Simulation summary

MnFe<sub>3</sub>Co<sub>4</sub> (Im-3m) by derived from a Pourbaix diagram (r2SCAN, with tabulated energies of ions and oxides) -> largest driving force per Co atom to decompose in water at pH 14 from −0.2 to 0.2 V 0.896 eV